First-principles data

Within SevenNet-0 (machine-learned potential), NbSi7C8 (space group P3m1, #156) is found to have an incompressibility of 205 GPa.
Pb5CdTe6 (space group C2/m, #12) was studied in GFN1-xTB (tight binding), where its lowest zone-center optical phonon frequency (negative if imaginary) equals 45.16 cm^-1.
Within GGA-PBE, Nb2O5 (space group P2/m) (-2% uniaxial strain along [010]) is found to have a cell volume per atom of 14.1 A^3/atom. Experiment gives unstrained Nb2O5 (C2/c) a volume of 11.91 Å³/atom (diffraction).
Within PET-MAD-S 1.6 (machine-learned potential), InGa2AlSb4 (space group R3m, #160) is found to have a cell volume per atom of 30.6 A^3/atom.
Within B3LYP, NiTiF6 (space group Fm-3m) (on the lattice of NiZrF6) is found to have a largest on-site spin moment of 1.830 Bohr magnetons.
ordered ZrSe1.5S0.5 (space group Cm, #8) (+0.5% (100) biaxial strain) was studied in PBE+D3(BJ), where its E_strained − E_unstrained equals 0.364 meV/atom and its mean in-plane stress σ_∥ (positive = tensile) equals 0.683 GPa.
Within GGA-PBE, AlInGa2O6 (space group Cm, #8) is found to have an electron effective mass m* of 0.24 m₀.
Within SevenNet-l3i5 (machine-learned potential), Zn7S3Se2Te2 (space group Imm2, #44) is found to have a cell volume per atom of 23.7 A^3/atom.